Calculated properties

ThSnGe (No. 63), (001) surface by r2SCAN+rVV10 → surface energy 1.15 J m⁻²
NiB$_{12}$S$_{11}$O$_{54}$ (No. 1) by HSE06 → theoretical band gap 2.35 eV
Ti₃AgN (#63) by r2SCAN → atomic volume 14.2 Å3/atom
Sr$_4$AlTi$_2$NbO$_{12}$ (No. 139) by r2SCAN+rVV10 → mass per unit volume 5.34 g/cm³, E$_{compound}$ − E$_{competing}$ phases 3 meV per atom, atomization energy per atom 6.56 eV per atom
NaTaSe$_2$ (No. 194) by r2SCAN+rVV10 → atomic volume 19.9 Å3/atom
Hf5Hg3 (P4/mmm) by r2SCAN → shear modulus μ 45 GPa, modulus of elasticity 119 GPa
HoMgNi (Cmcm), (101) surface, no spin by r2SCAN → surface energy 1.14 J m⁻²
Ca$_4$HfN$_4$ (No. 2) by HSE06 → formation energy from the elements -1.16 eV per atom
Sn$_2$WO$_5$ (No. 14) by r2SCAN+rVV10 → shear modulus μ 18 GPa, modulus of elasticity 45 GPa
W$_5$N$_6$ (No. 193) by r2SCAN → compression modulus 331 GPa
Bi$_3$AlO$_6$ (No. 36) by HSE06 → electron complexity factor (HSE06) 2.4, smallest principal electron effective mass (HSE06) 1.00 m0, largest principal electron effective mass (HSE06) 3.41 m0, HSE06 minimum direct CB1–CB2 splitting near the CBM 0.28 eV, assured electron complexity factor (HSE06) 1.8, assured m*$_{DOS}$,e (HSE06) 2.08 m0
Mo$_3$MnB$_4$ (No. 6) by r2SCAN → compression modulus 274 GPa
murdochite-type Mg$_6$MnO$_8$, (100) surface by the study of adsorption in HSE06+D4 (starting from r2SCAN's structures) → OH adsorption energy (HSE06+D4) -0.73 eV
CoSi$_3$P$_3$ (No. 4) by HSE06 → theoretical band gap 1.90 eV [observed: band gap 1.46 eV (powder, diffuse reflectance)]
Ge$_{15}$TaTe$_8$Se$_8$ (No. 1), (100) surface by r2SCAN (remark: may be polar) → surface energy 0.10 J m⁻²
MnFeCo$_6$ (No. 38) by r2SCAN+rVV10 → formation energy from the elements -0.11 eV per atom